DFT results

Experimentally, unstrained NaInO2 (rhombohedral delafossite, R-3m) has a band gap of 3.9 eV (powder, diffuse reflectance spectroscopy). Calculations on NaInO2 [R-3m] (+2% uniaxial strain along [11-20]) with revPBE+D3(BJ) yield a computed smallest direct gap of 2.175 eV.